Simulation summary

VAs (vanadium monoarsenide) [Cmcm] | r2SCAN meta-GGA | volume per atom: 16.4 A^3/atom
tetrataenite (FeNi), (1 0 1) slab | the study of adsorption in BEEF-vdW (on RPBE's structures) | BEEF-vdW ensemble standard deviation of the COOH adsorption energy: 0.20 eV | BEEF-vdW error estimate for the adsorption energy of COOH relative to that of HCOO: 0.18 eV | BEEF-vdW ensemble standard deviation of the HCOO adsorption energy: 0.29 eV
(1 0 1)-oriented Sc3NiGe2 surface [Pnma] | RPBE | energy of hydrogen adsorption with the revised Perdew–Burke–Ernzerhof (RPBE) functional: -0.86 eV
Sc4PtTe [Pnma] | r2SCAN meta-GGA | crystal density: 6.36 g/cm³ | energy relative to the most stable decomposition products: 10 meV per atom | atomization energy per atom: 4.98 eV atom⁻¹ | density of states at the Fermi level: 0.74 per eV per atom
Ca3Hg [Pnma] | r2SCAN meta-GGA | elastic shear modulus: 11 GPa | Young's modulus E: 28 GPa
(2-1-12)-oriented Hf6CN2 surface [P-31m] | r2SCAN meta-GGA | WF: 3.15 eV
pyrochlore manganese pyroantimonate | r2SCAN meta-GGA | net magnetic moment μ: 0.00 μB/atom
(1 1 1)-oriented Zr4Zn2O surface [Fd-3m] | r2SCAN meta-GGA (remark: on the Zr side of (111), next to Zr) | activation barrier Ea for H2O(ads) dissociation calculated with the r2SCAN functional: 0.10 eV | energy of the H2O dissociation transition state with the r2SCAN functional: -0.76 eV | DFT-r2SCAN energy of side-by-side H2O dissociation products: -3.97 eV
SrWN3 [P1] | r2SCAN meta-GGA | formation enthalpy: -0.82 eV atom⁻¹
CdIn2SeS3 [Imm2] | HSE06 hybrid DFT | theoretical VBM–CBM gap: 1.76 eV
CuIn3P2Te2 [P-4m2] | HSE06+D3 | theoretical direct band gap: 0.98 eV | theoretical energy gap including spin-orbit interaction: 0.81 eV | crystal density: 5.62 g/cm³ | energy relative to the most stable decomposition products: 12 meV per atom
KNa3WO5 [C2/m] | r2SCAN meta-GGA | volume per atom: 14.6 A^3/atom; vs expt.: volume = 15.13 Å³/atom (diffraction)